Simulation summary

[r2SCAN] trigonal ordered CdS0.25Se0.25Te0.5 (No. 156): a = 4.446 Å, c = 29.03 Å, ρ = 5.452 g/cc, avg. NN distance r_NN = 2.683 Å
[PBE] rhombohedral Ti-Nb compound TiNb (No. 166), at 5 GPa: a = 2.913 Å, c = 14.19 Å, ρ = 6.727 g/cc, avg. NN distance r_NN = 2.902 Å, distance from titanium to the closest atom in its first coordination shell = 2.902 Å, distance from titanium to the furthest atom in its first coordination sphere = 2.913 Å
[r2SCAN] cubic Pt-Tl compound PtTl4 (No. 229), at 4 GPa: a = 6.462 Å, ρ = 12.46 g/cc, avg. NN distance r_NN = 2.798 Å, distance from thallium to the closest atom in its first coordination shell = 2.798 Å, distance from thallium to the furthest atom in its first coordination sphere = 2.798 Å, (V − V_0)/V_0 = -7.635 %
[rev-vdW-DF2] hexagonal WNbTe4 (tungsten niobium telluride) (No. 187), at 4 GPa: a = 3.536 Å, c = 13.33 Å, ρ = 9.055 g/cc, avg. NN distance r_NN = 2.746 Å, mean distance between the niobium site and the 6 closest atoms = 2.766 Å
[PBE] monoclinic HfMo3N4 (hafnium molybdenum nitride) (No. 12), +3.6% uniaxial strain along [100]: a = 12.91 Å, lattice constant b = 2.909 Å, c = 5.022 Å, ρ = 10.10 g/cc, avg. NN distance r_NN = 2.197 Å, distance from molybdenum to the closest atom in its first coordination shell = 2.176 Å
[PBEsol] hexagonal Ru-Ir compound Ru5Ir (No. 187): a = 2.697 Å, c = 12.80 Å, ρ = 14.36 g/cc, avg. NN distance r_NN = 2.627 Å
[LDA] monoclinic Sc2InN3 (scandium indium nitride) (No. 12): a = 10.50 Å, lattice constant b = 3.175 Å, c = 9.010 Å, ρ = 6.055 g/cc, avg. NN distance r_NN = 2.197 Å, conventional unit cell angle β = 115.7 deg
[PBEsol] In7N2P3As2 (Cm): a = 13.29 Å, lattice constant b = 4.021 Å, c = 11.96 Å, ρ = 5.609 g/cc, avg. NN distance r_NN = 2.389 Å, conventional unit cell angle β = 94.94 deg
[PBEsol] In3PAsSb (Cm): a = 14.41 Å, lattice constant b = 4.343 Å, c = 6.141 Å, ρ = 5.463 g/cc, avg. NN distance r_NN = 2.605 Å, conventional unit cell angle β = 115.2 deg
[PBE+U] cubic PbNi3Ti4O12 (lead nickel titanium oxide) (No. 204): a = 7.537 Å
[r²SCAN+rVV10] trigonal ordered TaReSe0.5Te3.5 (No. 156), at 4.5 GPa: a = 3.562 Å, c = 25.84 Å, ρ = 9.979 g/cc, avg. NN distance r_NN = 2.686 Å, distance from selenium to the closest atom in its first coordination shell = 2.514 Å, distance from selenium to the furthest atom in its first coordination sphere = 2.514 Å
[PBEsol] monoclinic ZrO2 (P21/c), -4.5% biaxial strain in the (001) plane: a = 4.897 Å, lattice constant b = 4.978 Å, c = 5.510 Å, ρ = 6.155 g/cc, avg. NN distance r_NN = 2.021 Å, distance from oxygen to the closest atom in its first coordination shell = 1.987 Å [lab value: ZrO2 (P21/c): a = 5.147, b = 5.204, c = 5.313 Å (X-ray powder diffraction, on the paper's own axes); unstrained ZrO2 (monoclinic, P21/c): density 5.89 g/cm³ (298 K)]